monoclinic Cd2Sc2O5 (cadmium scandium oxide) [C2/m]; DFT-r2SCAN; computed minimum vertical gap between the valence and conduction bands 2.88 eV
triclinic AlSrSbO4 [P-1]; DFT-r2SCAN; computed minimum vertical gap between the valence and conduction bands 2.20 eV
monoclinic TiNiSiO5 [C2/m]; r2SCAN+U; computed minimum vertical gap between the valence and conduction bands 3.04 eV
trigonal CaFeAlGe2 (calcium iron aluminum germanide) [P3m1]; DFT-r2SCAN; computed minimum vertical gap between the valence and conduction bands 0.22 eV
orthorhombic VWN3 (vanadium tungsten nitride) [Pca21]; DFT-r2SCAN; computed minimum vertical gap between the valence and conduction bands 0.59 eV
monoclinic Ba2BiCoO5 (barium bismuth cobalt oxide) [P21]; r2SCAN+U; computed minimum vertical gap between the valence and conduction bands 1.82 eV
triclinic AlMoO7P [P1]; r2SCAN+rVV10; computed minimum vertical gap between the valence and conduction bands 2.45 eV
β-cristobalite AlPO4 [F-43m]; DFT-HSE06; computed minimum vertical gap between the valence and conduction bands 7.13 eV
orthorhombic CaMgRh2O5 (calcium magnesium rhodium oxide) [Pnnm]; DFT-r2SCAN; computed minimum vertical gap between the valence and conduction bands 1.58 eV
rhombohedral Hg3AgSi2OF13 [R3m]; DFT-HSE06; computed minimum vertical gap between the valence and conduction bands 1.94 eV; bandgap calculated with spin–orbit coupling (SOC) 1.82 eV
BeO [Fm-3m]; r2SCAN0; computed minimum vertical gap between the valence and conduction bands 12.47 eV; mass per unit volume 3.58 g/cm^3; decomposition energy ΔEd (compound minus competing phases) 506 meV per atom [expt.: BeO (alpha, hexagonal, P63mc): density 3 g/cm³; BeO (wurtzite, P63mc): band gap 10.6 eV]
monoclinic Mn3Li8Ge4O15 [Cm]; r2SCAN+U; computed minimum vertical gap between the valence and conduction bands 1.73 eV
triclinic AgSc2O6P [P-1]; r2SCAN+rVV10; computed minimum vertical gap between the valence and conduction bands 2.91 eV
AuGa3O6 [Pmc21]; DFT-r2SCAN; computed minimum vertical gap between the valence and conduction bands 1.94 eV
trigonal Ag2GaO4B [P-3]; DFT-r2SCAN; computed minimum vertical gap between the valence and conduction bands 1.36 eV
cubic Ba2VWO6 (barium vanadium tungsten oxide) [Fm-3m]; DFT-HSE06; computed minimum vertical gap between the valence and conduction bands 1.71 eV; mass per unit volume 7.58 g/cm^3